DFT results

Crystal  Symmetry  Case  Functional  Remark  Result  experiment
TiSi5N8  R-3m  -  PBE  -  ρ_calc 3.985 g/cm^3; mean distance to the closest neighbouring atom 1.835 Å; unit cell dimension a 5.617 Å; c 13.74 Å; average nearest-neighbor distance at the 6-coordinate Ti site 2.006 Å  -
TmDyFe6  No. 194  -  PBE  -  ΔHf 0.17 eV atom⁻¹  -
MoRhNi2  No. 156  -  PBEsol  -  basal-plane ρλ 5.961 10⁻¹⁶ Ω m²; product of resistivity and electron mean free path along the c direction 11.25 10⁻¹⁶ Ω m²  -
LaNbO4  No. 115  -  PBEsol  -  volume 12.3 A^3/atom  LaNbO4 (C2/c): volume 13.95 Å³/atom (diffraction)
PtGe4  No. 68  -  rev-vdW-DF2  -  calculated band-gap energy 0.00 eV  -
CaCu5-type LaCo5  -  at 9 GPa  PBEsol  -  unit cell dimension a 4.816 Å; c 3.890 Å; ρ_calc 9.213 g/cm^3; mean distance to the closest neighbouring atom 2.456 Å; min. Co–1NN distance 2.391 Å; distance from Co to its farthest first-shell neighbor 2.408 Å  LaCo5 (CaCu5 type, P6/mmm) at ambient pressure: density 8.05 g/cm³; LaCo5 (P6/mmm) at ambient pressure: a = 5.109, c = 3.97 Å (diffraction)
W3TaS5Se3  No. 156  -  rev-vdW-DF2  -  ρ_calc 8.114 g/cm^3; mean distance to the closest neighbouring atom 2.475 Å; unit cell dimension a 3.254 Å; c 25.21 Å; average nearest-neighbor distance at the 6-coordinate Ta site 2.514 Å  -
Ga3AlN4  Pm  -1.5% biaxial strain in the (001) plane  PBE  -  distance from Al to its farthest first-shell neighbor 1.904 Å; (001) out-of-plane strain 0.924 %  -
HfNb2SnO8  No. 115  -  MACE-MPA-0 (machine-learned potential)  without LO-TO splitting  highest phonon wavenumber at q = 0 (without LO–TO splitting) 637 cm^-1  -
ordered LiCaAs0.5Sb0.5  No. 99  -  PBE  -  CBM effective mass 0.58 m₀  -
MoRuSe2Te2  No. 10  -  LDA  -  DOS near EF (about ±0.2 eV) 0.473 states/eV per atom  -
TaVO5  Pm  at 3 GPa  PBEsol  -  calculated band-gap energy 0.93 eV  -
BeO  No. 136  -  PW91  -  calculated lowest direct band-gap energy E_dir 7.307 eV  BeO (P63mc): band gap 10.59 eV (ground-state structure, not zinc-blende)
ordered GeS1.5Se0.5  No. 156  -  PBE+D3(BJ)  -  ΔHf -0.31 eV atom⁻¹  -
ordered Al0.625Ga0.375Te0.5Se0.5  -  atomically thin sheet, -1.6% biaxial strain in its plane  PBEsol  -  mean distance to the closest neighbouring atom 2.510 Å; geometric thickness (center to center of the outermost atoms) 5.052 Å; min. Al–1NN distance 2.459 Å; distance from Al to its farthest first-shell neighbor 2.614 Å  -
cubic Laves phase NaAu2  -  -  PBE  -  DOS near EF (about ±0.2 eV) 0.244 states/eV per atom  -